Computed values

rock salt NZr (ε<sub>biax</sub> = -1.5% in the (111) plane) was studied in TM, where its volume per atom equals 11.8 Å³/atom. Experiment gives unstrained NZr (Fm-3m) a volume of 11.99 Å³/atom (diffraction).
Within LDA, Cl<sub>3</sub>K<sub>2</sub>Tl (No. 71) is found to have a volume per atom of 28.9 Å³/atom.
Within r2SCAN, GeNi<sub>5</sub> (No. 65) is found to have a volume per atom of 10.9 Å³/atom.
C<sub>2</sub>NNbTi<sub>2</sub> (No. 156) was studied in LDA, where its volume per atom equals 9.9 Å³/atom.
Within r²SCAN+D3(BJ), InSnSb (P63mc) (-2.4% uniaxial strain along [0001]) is found to have a volume per atom of 29.0 Å³/atom.
Within r2SCAN, AlP<sub>3</sub> (No. 166) is found to have a volume per atom of 17.1 Å³/atom.
Within LDA, ordered Zn<sub>0.75</sub>Cd<sub>0.25</sub>O (No. 221) is found to have a volume per atom of 10.3 Å³/atom.
Ag<sub>2</sub>MgSi<sub>2</sub>Sr (No. 164) was studied in LDA, where its volume per atom equals 19.6 Å³/atom.